{"formula": "rock-salt vanadium carbide", "sg": "Fm-3m, cubic", "xc": "GFN1-xTB (tight binding)", "polycrystalline shear modulus in the Voigt-Reuss-Hill approximation [GPa]": 114.0, "polycrystalline Young's modulus (Hill) [GPa]": 290.3, "C11 [GPa]": 404.7, "C12 [GPa]": 117.2, "C44 [GPa]": 97.64, "isotropic Poisson ratio (VRH)": 0.273, "experiment": "shear modulus 157 GPa (298 K), Young's modulus 422 GPa, Poisson's ratio 0.22 (cubic)"}
{"formula": "lithium arsenide", "sg": "P6₃/mmc, hexagonal", "xc": "PET-OMAD-S (machine-learned potential)", "polycrystalline shear modulus in the Voigt-Reuss-Hill approximation [GPa]": 30.02, "polycrystalline Young's modulus (Hill) [GPa]": 69.79, "C11 [GPa]": 88.12, "C12 [GPa]": 17.22, "C13 [GPa]": 1.29, "C33 [GPa]": 94.59}
{"formula": "W₂S₃Se", "sg": "P3m1, trigonal", "xc": "PBE+D3(BJ)", "polycrystalline shear modulus in the Voigt-Reuss-Hill approximation [GPa]": 48.72, "polycrystalline Young's modulus (Hill) [GPa]": 116.6, "C11 [GPa]": 240.3, "C12 [GPa]": 48.44, "C13 [GPa]": 11.48}
{"formula": "ScBi₂AlO₆", "sg": "R3, rhombohedral", "xc": "SevenNet-0 (machine-learned potential)", "polycrystalline shear modulus in the Voigt-Reuss-Hill approximation [GPa]": 50.45, "polycrystalline Young's modulus (Hill) [GPa]": 130.0, "C11 [GPa]": 206.6, "C12 [GPa]": 98.60, "C13 [GPa]": 46.07, "C33 [GPa]": 153.1}
{"formula": "Li₁₂TeMoN₈", "sg": "P-4m2, tetragonal", "xc": "PET-OMat-S (machine-learned potential)", "polycrystalline shear modulus in the Voigt-Reuss-Hill approximation [GPa]": 68.45, "polycrystalline Young's modulus (Hill) [GPa]": 158.9, "C11 [GPa]": 175.4, "C12 [GPa]": 39.87, "C13 [GPa]": 31.56, "C33 [GPa]": 149.6}
{"formula": "Pt₄Ni₄Ge₃Ti₅", "sg": "Pm, monoclinic", "xc": "MACE-MPA-0 (machine-learned potential)", "polycrystalline shear modulus in the Voigt-Reuss-Hill approximation [GPa]": 37.51, "polycrystalline Young's modulus (Hill) [GPa]": 103.3, "isotropic Poisson ratio (VRH)": 0.378, "polycrystalline longitudinal sound velocity [km/s]": 4.273, "polycrystalline transverse sound velocity [km/s]": 1.894, "θD^el [K]": 260.3}
{"formula": "In₃Ga₂Sb₃As₂", "sg": "Imm2, orthorhombic", "xc": "PET-OMat-S (machine-learned potential)", "polycrystalline shear modulus in the Voigt-Reuss-Hill approximation [GPa]": 23.41, "polycrystalline Young's modulus (Hill) [GPa]": 59.54}
{"formula": "TiAl₅", "sg": "P-3m1, trigonal", "xc": "EAM (force field)", "polycrystalline shear modulus in the Voigt-Reuss-Hill approximation [GPa]": 22.46, "polycrystalline Young's modulus (Hill) [GPa]": 61.34, "C11 [GPa]": 118.7, "C12 [GPa]": 65.68, "C13 [GPa]": 47.13, "C33 [GPa]": 128.0}
{"formula": "niobium phosphide", "sg": "P-6m2, hexagonal", "xc": "PET-OMAD-S (machine-learned potential)", "polycrystalline shear modulus in the Voigt-Reuss-Hill approximation [GPa]": 100.8, "polycrystalline Young's modulus (Hill) [GPa]": 253.8, "C11 [GPa]": 240.2, "C12 [GPa]": 107.1, "C13 [GPa]": 144.5, "C33 [GPa]": 355.4}
{"formula": "Sc5Y2N7", "sg": "R-3m", "xc": "PET-MAD-S 1.6 (machine-learned potential)", "polycrystalline shear modulus in the Voigt-Reuss-Hill approximation [GPa]": 147.3, "polycrystalline Young's modulus (Hill) [GPa]": 344.6, "C11 [GPa]": 363.6, "C12 [GPa]": 79.28, "C13 [GPa]": 73.36, "C33 [GPa]": 388.3}
{"formula": "MgTiO3", "sg": "Imma", "xc": "CHGNet 0.3.0 (machine-learned potential)", "polycrystalline shear modulus in the Voigt-Reuss-Hill approximation [GPa]": 87.71, "polycrystalline Young's modulus (Hill) [GPa]": 226.9, "isotropic Poisson ratio (VRH)": 0.294, "polycrystalline longitudinal sound velocity [km/s]": 8.857, "polycrystalline transverse sound velocity [km/s]": 4.787, "θD^el [K]": 728.1, "experiment": "MgTiO3 (R-3): Debye temperature 687 K (from elastic constants, from the density and sound velocities measured by Liebermann); MgTiO3 (ilmenite structure, R-3): longitudinal speed of sound 8.38 km/s (polycrystal), transverse speed of sound 4.49 km/s (polycrystal)"}
{"formula": "cristobalite-like boron phosphate", "xc": "BLYP", "polycrystalline shear modulus in the Voigt-Reuss-Hill approximation [GPa]": 61.16, "polycrystalline Young's modulus (Hill) [GPa]": 136.3, "C11 [GPa]": 149.8, "C12 [GPa]": -35.85, "C13 [GPa]": 43.43}
{"formula": "Li₂PdH₄", "sg": "I4/mmm, tetragonal", "xc": "DFT-r2SCAN", "polycrystalline shear modulus in the Voigt-Reuss-Hill approximation [GPa]": 12.33, "polycrystalline Young's modulus (Hill) [GPa]": 32.74, "C11 [GPa]": 89.03, "C12 [GPa]": 5.87, "C13 [GPa]": 6.91}
{"formula": "In₂AlP₃", "sg": "I-4m2, tetragonal", "case": "in the In₂AlAs₃ lattice", "xc": "DFT-r2SCAN", "polycrystalline shear modulus in the Voigt-Reuss-Hill approximation [GPa]": 36.96, "polycrystalline Young's modulus (Hill) [GPa]": 87.35, "C11 [GPa]": 101.1, "C12 [GPa]": 8.83, "C13 [GPa]": 27.86}
{"formula": "V₂WTi", "sg": "Fm-3m, cubic", "xc": "PET-OMat-S (machine-learned potential)", "polycrystalline shear modulus in the Voigt-Reuss-Hill approximation [GPa]": 32.88, "polycrystalline Young's modulus (Hill) [GPa]": 92.76, "C11 [GPa]": 232.4, "C12 [GPa]": 142.8, "C44 [GPa]": 26.67, "isotropic Poisson ratio (VRH)": 0.410}
{"formula": "PbSi₄CGe₄", "sg": "Imm2, orthorhombic", "xc": "MACE-MPA-0 (machine-learned potential)", "polycrystalline shear modulus in the Voigt-Reuss-Hill approximation [GPa]": 27.30, "polycrystalline Young's modulus (Hill) [GPa]": 72.50, "isotropic Poisson ratio (VRH)": 0.328, "polycrystalline longitudinal sound velocity [km/s]": 4.653, "polycrystalline transverse sound velocity [km/s]": 2.354, "θD^el [K]": 284.9}
{"formula": "Zr2TiSnS8", "sg": "C2/m", "xc": "PET-MAD-S 1.6 (machine-learned potential)", "polycrystalline shear modulus in the Voigt-Reuss-Hill approximation [GPa]": 27.78, "polycrystalline Young's modulus (Hill) [GPa]": 69.27, "isotropic Poisson ratio (VRH)": 0.247, "polycrystalline longitudinal sound velocity [km/s]": 4.762, "polycrystalline transverse sound velocity [km/s]": 2.760, "θD^el [K]": 320.8}
{"formula": "BaCaSn2O6", "sg": "P4/mmm", "xc": "MACE-MPA-0 (machine-learned potential)", "polycrystalline shear modulus in the Voigt-Reuss-Hill approximation [GPa]": 80.13, "polycrystalline Young's modulus (Hill) [GPa]": 202.3, "C11 [GPa]": 262.8, "C12 [GPa]": 87.46, "C13 [GPa]": 77.54, "C33 [GPa]": 266.6}
{"formula": "MnCoPdNi", "sg": "Pmmm, orthorhombic", "xc": "MACE-MPA-0 (machine-learned potential)", "polycrystalline shear modulus in the Voigt-Reuss-Hill approximation [GPa]": 80.70, "polycrystalline Young's modulus (Hill) [GPa]": 207.1, "isotropic Poisson ratio (VRH)": 0.283, "polycrystalline longitudinal sound velocity [km/s]": 5.442, "polycrystalline transverse sound velocity [km/s]": 2.992, "θD^el [K]": 423.9}
{"formula": "ScGa3O6", "sg": "R3", "xc": "MACE-MPA-0 (machine-learned potential)", "polycrystalline shear modulus in the Voigt-Reuss-Hill approximation [GPa]": 74.68, "polycrystalline Young's modulus (Hill) [GPa]": 197.0, "C11 [GPa]": 317.3, "C12 [GPa]": 155.6, "C13 [GPa]": 108.8, "C33 [GPa]": 265.7}
{"formula": "HfTi₇Si₇Ge", "sg": "Pm, monoclinic", "xc": "PET-OMat-S (machine-learned potential)", "polycrystalline shear modulus in the Voigt-Reuss-Hill approximation [GPa]": 88.86, "polycrystalline Young's modulus (Hill) [GPa]": 220.9, "isotropic Poisson ratio (VRH)": 0.243, "polycrystalline longitudinal sound velocity [km/s]": 7.046, "polycrystalline transverse sound velocity [km/s]": 4.104, "θD^el [K]": 544.8}
{"formula": "cinnabar-type mercury selenide", "sg": "P3₂21, trigonal", "xc": "r²SCAN+rVV10", "polycrystalline shear modulus in the Voigt-Reuss-Hill approximation [GPa]": 14.10, "polycrystalline Young's modulus (Hill) [GPa]": 35.72, "energy difference ΔE with respect to the zincblende phase [meV atom⁻¹]": -25.51, "isotropic Poisson ratio (VRH)": 0.267, "experiment": "HgSe (F-43m): shear modulus 14.8 GPa (isotropic average of measured elastic constants), Poisson's ratio 0.361 (isotropic average of measured elastic constants)"}
{"formula": "Sr2AlNbO6", "sg": "P4/mmm", "xc": "SevenNet-0 (machine-learned potential)", "polycrystalline shear modulus in the Voigt-Reuss-Hill approximation [GPa]": 97.52, "polycrystalline Young's modulus (Hill) [GPa]": 244.4, "C11 [GPa]": 320.7, "C12 [GPa]": 96.86, "C13 [GPa]": 100.1, "C33 [GPa]": 257.1}
{"formula": "AuAgSn₂", "sg": "P-3m1, trigonal", "xc": "PET-MAD-S 1.6 (machine-learned potential)", "polycrystalline shear modulus in the Voigt-Reuss-Hill approximation [GPa]": 21.40, "polycrystalline Young's modulus (Hill) [GPa]": 57.80, "C11 [GPa]": 88.60, "C12 [GPa]": 57.72, "C13 [GPa]": 40.51, "C33 [GPa]": 127.2}
{"formula": "lutetium tantalate", "sg": "Cmmm, orthorhombic", "xc": "SevenNet-l3i5 (machine-learned potential)", "polycrystalline shear modulus in the Voigt-Reuss-Hill approximation [GPa]": 81.23, "polycrystalline Young's modulus (Hill) [GPa]": 212.6}
{"formula": "ReMoO₆", "sg": "P4/mmm, tetragonal", "xc": "CHGNet 0.3.0 (machine-learned potential)", "polycrystalline shear modulus in the Voigt-Reuss-Hill approximation [GPa]": 88.45, "polycrystalline Young's modulus (Hill) [GPa]": 230.0, "C11 [GPa]": 302.7, "C12 [GPa]": 212.5, "C13 [GPa]": 48.98, "C33 [GPa]": 499.0}
{"formula": "MgZn₄Se₅", "sg": "R3m, rhombohedral", "xc": "SevenNet-l3i5 (machine-learned potential)", "polycrystalline shear modulus in the Voigt-Reuss-Hill approximation [GPa]": 18.72, "polycrystalline Young's modulus (Hill) [GPa]": 50.30, "C11 [GPa]": 83.37, "C12 [GPa]": 40.12, "C13 [GPa]": 35.12, "C33 [GPa]": 94.68}
{"formula": "BaMg₂Bi₂", "sg": "P-3m1, trigonal", "xc": "DFT-PBEsol", "polycrystalline shear modulus in the Voigt-Reuss-Hill approximation [GPa]": 22.49, "polycrystalline Young's modulus (Hill) [GPa]": 55.69, "C11 [GPa]": 66.62, "C12 [GPa]": 21.09, "C13 [GPa]": 21.04}
{"formula": "Pt₂Sn₃", "sg": "P6₃/mmc, hexagonal", "xc": "PET-OMat-S (machine-learned potential)", "polycrystalline shear modulus in the Voigt-Reuss-Hill approximation [GPa]": 26.55, "polycrystalline Young's modulus (Hill) [GPa]": 73.34, "C11 [GPa]": 132.3, "C12 [GPa]": 89.05, "C13 [GPa]": 79.30, "C33 [GPa]": 167.8}
{"formula": "Mn6Cu2CO", "sg": "P4/mmm", "xc": "MACE-MPA-0 (machine-learned potential)", "polycrystalline shear modulus in the Voigt-Reuss-Hill approximation [GPa]": 46.39, "polycrystalline Young's modulus (Hill) [GPa]": 117.1, "C11 [GPa]": 168.2, "C12 [GPa]": 61.81, "C13 [GPa]": 41.91, "C33 [GPa]": 123.6}
{"formula": "Ni5Te8", "sg": "P-3m1", "xc": "PET-OMat-S (machine-learned potential)", "polycrystalline shear modulus in the Voigt-Reuss-Hill approximation [GPa]": 28.68, "polycrystalline Young's modulus (Hill) [GPa]": 74.23, "C11 [GPa]": 116.2, "C12 [GPa]": 45.55, "C13 [GPa]": 40.72, "C33 [GPa]": 71.46}
{"formula": "Cu₂HgBr₄", "sg": "I-42m, tetragonal", "xc": "DFT (LDA)", "polycrystalline shear modulus in the Voigt-Reuss-Hill approximation [GPa]": 7.71, "polycrystalline Young's modulus (Hill) [GPa]": 21.01, "C11 [GPa]": 37.46, "C12 [GPa]": 29.38, "C13 [GPa]": 20.69, "C33 [GPa]": 25.46}